ordered CuGa₀.₅Al₀.₅O₂ (P-3m1, no. 164) by DFT (r2SCAN) → lattice constant a 2.908 Å, lattice constant c 11.40 Å, density 5.724 g/cm³, mean distance to the nearest neighbour 1.882 Å, shortest distance from O to its first shell of neighbours 1.859 Å, longest distance from O to its first shell of neighbours 1.972 Å
fergusonite LaNbO₄ (C2/c, no. 15) by DFT (PBEsol) → lattice constant a 7.243 Å, lattice constant b 11.42 Å, lattice constant c 5.153 Å, density 6.033 g/cm³, mean distance to the nearest neighbour 1.974 Å, β of the conventional cell 130.2 ° [measured: a = 5.558, b = 11.529, c = 5.201 Å (monoclinic fergusonite, 300 K, I2/a setting, powder XRD, on the paper's own axes), density 5.906 g/cm³ (monoclinic, powder, X-ray density, XRD unit cell)]
BiGaO2S (P4mm) by HSE06+D3 → lattice constant a 3.763 Å, lattice constant c 5.615 Å, density 7.158 g/cm³, mean distance to the nearest neighbour 2.112 Å
TiRh3 (R-3m) by DFT (r2SCAN) → lattice constant a 5.403 Å, lattice constant c 6.616 Å, density 10.62 g/cm³, mean distance to the nearest neighbour 2.701 Å, mean distance from Ti to its 12 nearest neighbours 2.701 Å [measured: TiRh3 (Pm-3m): density 10.51 g/cm³]
Zr₃SSe₃Te₂ (P3m1, no. 156) by r²SCAN+D3(BJ) → lattice constant a 3.823 Å, lattice constant c 19.05 Å, density 5.493 g/cm³, mean distance to the nearest neighbour 2.707 Å
orthorhombic Ag₃Sn, uniaxial [010] strain of +1.5% by DFT (r2SCAN) (remark: doubtful: the k-mesh, or the interpolation on it, may be too coarse) → lattice constant a 4.803 Å, lattice constant b 6.095 Å, lattice constant c 5.166 Å [measured: Ag3Sn (Pmmn): a = 2.99, c = 4.81 Å (on the paper's own axes)]
CsHF (C2/m, no. 12) by DFT (PBEsol) → lattice constant a 5.835 Å, lattice constant b 5.834 Å, density 3.707 g/cm³, β of the conventional cell 108.9 °, shortest distance from H to its first shell of neighbours 0.773 Å, longest distance from H to its first shell of neighbours 0.773 Å
AlB₃N₄ (P-43m, no. 215) by DFT (r2SCAN) → lattice constant a 3.823 Å, density 3.430 g/cm³, mean distance to the nearest neighbour 1.639 Å, shortest distance from N to its first shell of neighbours 1.620 Å, longest distance from N to its first shell of neighbours 1.774 Å
ZrIn3 (I4/mmm) by DFT (r2SCAN) → lattice constant a 4.255 Å, lattice constant c 9.886 Å, density 8.084 g/cm³, mean distance to the nearest neighbour 3.009 Å, shortest distance from In to its first shell of neighbours 3.009 Å, longest distance from In to its first shell of neighbours 3.261 Å [measured: a = 4.238, c = 9.786 Å]
CaMnF₆ (R-3, no. 148), uniaxial [0001] strain of -1.5% by hybrid DFT (HSE06) → lattice constant a 5.599 Å, lattice constant c 13.85 Å, density 2.770 g/cm³, mean distance to the nearest neighbour 1.856 Å, shortest distance from Ca to its first shell of neighbours 2.262 Å, longest distance from Ca to its first shell of neighbours 2.262 Å [measured: unstrained CaMnF6 (LiSbF6 type, R-3): a = 5.21, c = 14.13 Å, density 3.07 g/cm³ (powder, X-ray density)]
Nb₃AlC₂N₂ (P3m1, no. 156) by DFT (PBEsol) → lattice constant a 3.244 Å, lattice constant c 11.23 Å, density 5.806 g/cm³, mean distance to the nearest neighbour 1.980 Å
Ba₂BiSb₂ (Immm, no. 71) by DFT (PBEsol) → lattice constant a 4.748 Å, lattice constant b 7.508 Å, lattice constant c 9.953 Å, density 6.806 g/cm³, mean distance to the nearest neighbour 3.300 Å [measured: a = 4.803, b = 7.688, c = 9.9 Å (293 K, diffraction, on the paper's own axes)]
Fr2Ga2As2O (C2/m) by hybrid DFT (HSE06) → lattice constant a 12.36 Å, lattice constant b 4.151 Å, lattice constant c 8.820 Å, density 6.385 g/cm³, mean distance to the nearest neighbour 2.478 Å, β of the conventional cell 120.3 °
ordered In₀.₅Ga₀.₅S (R3m, no. 160), -3% (0001) biaxial strain by r²SCAN+D3(BJ) → lattice constant a 3.601 Å, lattice constant c 24.39 Å, density 4.523 g/cm³, mean distance to the nearest neighbour 2.399 Å, shortest distance from Ga to its first shell of neighbours 2.332 Å, longest distance from Ga to its first shell of neighbours 2.612 Å
Cs₂GeF₂Cl₄ (I4/mmm, no. 139), +2% (001) biaxial strain by DFT (r2SCAN) → lattice constant a 7.196 Å, lattice constant c 10.13 Å, density 3.281 g/cm³, mean distance to the nearest neighbour 2.427 Å, shortest distance from Ge to its first shell of neighbours 1.795 Å, longest distance from Ge to its first shell of neighbours 1.795 Å
RbScTe2 (R-3m) by DFT (r2SCAN) → lattice constant a 4.332 Å, lattice constant c 25.33 Å, density 4.666 g/cm³, mean distance to the nearest neighbour 3.134 Å, shortest distance from Te to its first shell of neighbours 2.971 Å, longest distance from Te to its first shell of neighbours 2.971 Å
FeRu₃Ga₁₂ (Amm2, no. 38) by hybrid DFT (HSE06) → lattice constant a 6.645 Å, lattice constant b 9.035 Å, lattice constant c 9.062 Å, density 7.298 g/cm³, mean distance to the nearest neighbour 2.416 Å, shortest distance from Ru to its first shell of neighbours 2.406 Å
BeCd₃S₄ (I-42m, no. 121) by DFT (r2SCAN) → lattice constant a 5.633 Å, lattice constant c 11.12 Å, density 4.467 g/cm³, mean distance to the nearest neighbour 2.288 Å
HfMoS₃Te (P3m1, no. 156) by r²SCAN+D3(BJ) → lattice constant a 3.367 Å, lattice constant c 13.00 Å, density 6.482 g/cm³, mean distance to the nearest neighbour 2.533 Å, shortest distance from S to its first shell of neighbours 2.451 Å, longest distance from S to its first shell of neighbours 2.467 Å
Sc2Ag2AlGa (Amm2) by DFT (r2SCAN) → lattice constant a 3.194 Å, lattice constant b 4.490 Å, lattice constant c 7.768 Å, density 5.997 g/cm³, mean distance to the nearest neighbour 2.738 Å, mean distance from Ga to its 3 nearest neighbours 2.591 Å
GaAl₂N₃ (I-4m2, no. 119), under 1.5 GPa by DFT (r2SCAN) → lattice constant a 3.116 Å, lattice constant c 13.18 Å, density 4.300 g/cm³, mean distance to the nearest neighbour 1.896 Å, shortest distance from Al to its first shell of neighbours 1.885 Å, longest distance from Al to its first shell of neighbours 1.892 Å
wurtz-stannite Ag₂CdSiS₄ by DFT (r2SCAN) → lattice constant a 7.648 Å, lattice constant b 7.045 Å, lattice constant c 6.606 Å, density 4.520 g/cm³, mean distance to the nearest neighbour 2.281 Å, shortest distance from Si to its first shell of neighbours 2.128 Å [measured: a = 7.957 Å (single crystal, 294 K, single-crystal X-ray diffraction, on the paper's own axes)]
Ba₂AgAuAs₂ (P-6m2, no. 187) by DFT (r2SCAN) → lattice constant a 4.599 Å, lattice constant c 9.071 Å, density 7.290 g/cm³, mean distance to the nearest neighbour 2.933 Å
BaTlSb (Cmc2₁, no. 36) by DFT (PBEsol) → lattice constant a 4.840 Å, lattice constant b 8.367 Å, lattice constant c 11.01 Å, density 6.904 g/cm³, mean distance to the nearest neighbour 3.192 Å, mean distance from Tl to its 3 nearest neighbours 3.098 Å
Al₅P₃BiSb (R3m, no. 160) by DFT (r2SCAN) → lattice constant a 4.082 Å, lattice constant c 50.43 Å, density 3.824 g/cm³, mean distance to the nearest neighbour 2.455 Å, shortest distance from Bi to its first shell of neighbours 2.625 Å, longest distance from Bi to its first shell of neighbours 2.724 Å
AgLi₂LaP₂ (P-3m1, no. 164), uniaxial [0001] strain of +3% by hybrid DFT (HSE06) → lattice constant a 4.245 Å, lattice constant c 7.085 Å, density 4.844 g/cm³, mean distance to the nearest neighbour 2.653 Å, shortest distance from P to its first shell of neighbours 2.555 Å, longest distance from P to its first shell of neighbours 3.048 Å
ZnAlAsS (R3m, no. 160) by DFT (r2SCAN) → lattice constant a 3.932 Å, lattice constant c 19.07 Å, density 3.890 g/cm³, mean distance to the nearest neighbour 2.360 Å, shortest distance from Al to its first shell of neighbours 2.308 Å, longest distance from Al to its first shell of neighbours 2.412 Å
Ti₃Pt₄ (I4/mmm, no. 139) by DFT (r2SCAN) → lattice constant a 3.345 Å, lattice constant c 19.91 Å, density 13.77 g/cm³, mean distance to the nearest neighbour 2.632 Å, shortest distance from Ti to its first shell of neighbours 2.578 Å, longest distance from Ti to its first shell of neighbours 3.345 Å
CaBi₂ZrO₆ (R3, no. 146), under 3 GPa by DFT (r2SCAN) → lattice constant a 5.887 Å, lattice constant c 14.54 Å, density 7.364 g/cm³, mean distance to the nearest neighbour 2.157 Å, shortest distance from Zr to its first shell of neighbours 2.043 Å, longest distance from Zr to its first shell of neighbours 2.186 Å
La₃CuGe₃ (Imm2, no. 44), -2% (001) biaxial strain by DFT (r2SCAN) → lattice constant a 4.107 Å, lattice constant b 4.379 Å, lattice constant c 18.92 Å, density 6.813 g/cm³, mean distance to the nearest neighbour 2.734 Å, shortest distance from Ge to its first shell of neighbours 2.371 Å
thortveitite (Sc₂Si₂O₇) (C2/m, no. 12), -2.4% (001) biaxial strain by DFT (r2SCAN) → lattice constant a 6.357 Å, lattice constant b 8.295 Å, lattice constant c 4.785 Å, density 3.472 g/cm³, mean distance to the nearest neighbour 1.699 Å, shortest distance from O to its first shell of neighbours 1.601 Å [measured: Sc2Si2O7 (C2/m): a = 6.503, b = 8.498, c = 4.682 Å (structure refinement, on the paper's own axes); unstrained Sc2Si2O7 (C2/m): density 3.39 g/cm³]
ordered Sc₀.₂₅In₀.₂₅Ga₀.₅N (P2/m, no. 10), uniaxial [001] strain of +3% by DFT (r2SCAN) → lattice constant a 5.428 Å, lattice constant b 3.100 Å, lattice constant c 5.558 Å, density 6.761 g/cm³, mean distance to the nearest neighbour 2.166 Å, shortest distance from N to its first shell of neighbours 2.109 Å